Simulation summary

Cu1 F9 Li7 in C2 | r2SCAN | formation energy -2.91 eV/atom
Mn1 Ni1 S4 Sn1 in P2/m | r2SCAN | formation energy -0.64 eV/atom
YMgAg2 in Fm-3m, no spin | r2SCAN | formation energy -0.29 eV/atom
Li4 O4 Ti1 in P4̄3m | r2SCANh | formation energy -2.52 eV/atom
La1 Zn2 in P6/mmm | r2SCAN | formation energy -0.37 eV/atom [experiment: La1 Zn2 (Imma): formation enthalpy -101 kJ/mol (give or take 0.061, at 298 K, by solution calorimetry in tin)]
Cu3 Mn5 O12 in Immm | r2SCAN | formation energy -1.58 eV/atom
Fe1 Li1 Se2 in P3m1 | r2SCAN | formation energy -0.68 eV/atom
Br2 K4 O1 in I4/mmm | r2SCAN+rVV10 | formation energy -1.66 eV/atom
Al1 H1 Te1 in Pmn2₁ | HSE06 | formation energy -0.31 eV/atom
Cs4 Mn1 Se4 in Ama2 | r2SCAN+rVV10 | formation energy -1.16 eV/atom
Hg1 Ni2 Te3 in P3̄m1 | r2SCAN+rVV10 | formation energy -0.21 eV/atom
F5 Li2 Mn1 in C2/c | r2SCAN+U | formation energy -3.00 eV/atom
C2 Ca1 in Pa3̄ | r2SCAN | formation energy -0.08 eV/atom [experiment: C2 Ca1 (C11, I4/mmm): formation enthalpy -59.8 kJ/mol (298 K)]
Na2 Ni1 Se2 in Cmc2₁ | r2SCAN | formation energy -0.88 eV/atom
Br9 Cs3 Mo2 in R3m | r2SCAN+rVV10 | formation energy -1.38 eV/atom
Al1 Cd1 Ga1 Te4 in I4̄ | r2SCAN+rVV10 | formation energy -0.50 eV/atom